Within DFT-PBEsol, AlSiO3 (P-31m, trigonal) is found to have a volume of 11.4 Å³/atom.
Within DFT-PBEsol, Ti2VTa2C5 (Cm) is found to have a volume of 10.1 Å³/atom.
intermetallic Ti2CuAl3 (P6_3/mmc, hexagonal) was studied in PET-OMat-S (machine-learned potential), where its volume equals 15.4 Å³/atom.
intermetallic NbNi2 (Cmcm, orthorhombic) was studied in MACE-MPA-0 (machine-learned potential), where its volume equals 13.4 Å³/atom.
strontium cadmium chromium oxide (SrCdCr2O8) (I-4m2, tetragonal) was studied in hybrid DFT (HSE06), where its volume equals 14.3 Å³/atom.
Within DFT (r2SCAN), silver(II) fluoride (Pbcn, orthorhombic) is found to have a volume of 13.8 Å³/atom. Experimentally, AgF2 (Pbca) has a volume of 13.80 Å³/atom (diffraction).
Within SevenNet-0 (machine-learned potential), Ca2Co2BC (Imma) is found to have a volume of 17.1 Å³/atom.
Within hybrid DFT (HSE06), sodium gallium hydride (Na3GaH6) (Fm-3m, cubic) is found to have a volume of 11.7 Å³/atom.
scandium rhodium zinc boride (Sc2Rh4Zn2B) (I4/mmm, tetragonal) was studied in BEEF-vdW, where its volume equals 14.7 Å³/atom.
Within r2SCAN+rVV10, CsCl-type YAl is found to have a volume of 23.2 Å³/atom.
silver zinc aluminum sulfide (AgZn2AlS4) (I-42m, tetragonal) was studied in DFT (LDA), where its volume equals 19.3 Å³/atom.
Within PET-MAD-S 1.6 (machine-learned potential), MgPb3S2Se2 (R3m, rhombohedral) is found to have a volume of 25.8 Å³/atom.
CoPt4Cu7 (P2/m) was studied in EAM (force field), where its volume equals 12.2 Å³/atom.
iron cobalt selenide (FeCo2Se4) (C2/m, monoclinic) was studied in DFT-PBEsol, where its volume equals 15.4 Å³/atom.
BaSr3Pd (I4mm) was studied in DFT-PBEsol, where its volume equals 44.8 Å³/atom.
In2Al3P4Sb (Cm, monoclinic) was studied in PET-OMat-S (machine-learned potential), where its volume equals 24.5 Å³/atom.
Within DFT-PBEsol, strontium ruthenium phosphide (SrRuP) (P4/nmm, tetragonal) is found to have a volume of 23.4 Å³/atom.
Within DFT (r2SCAN), intermetallic HfIr5Al4 (P4/mmm, tetragonal) is found to have a volume of 14.2 Å³/atom.
Within DFT-PBEsol, RuCo4Ni (Amm2) is found to have a volume of 10.9 Å³/atom.
IrPTe (Pbca, orthorhombic) was studied in hybrid DFT (HSE06), where its volume equals 18.6 Å³/atom.
Within DFT (r2SCAN), magnesium scandium oxide (Mg2Sc6O) (Fm-3m, cubic) is found to have a volume of 20.9 Å³/atom.
Within DFT (r2SCAN), Cs4CrSe3S (Cm, monoclinic) is found to have a volume of 40.0 Å³/atom.
intermetallic Ni2AuCu8 (C2/m, monoclinic) was studied in DFT-PBEsol, where its volume equals 11.7 Å³/atom.
cadmium mercury selenide (CdHg2Se3) (Cc, monoclinic) was studied in DFT (r2SCAN), where its volume equals 29.3 Å³/atom.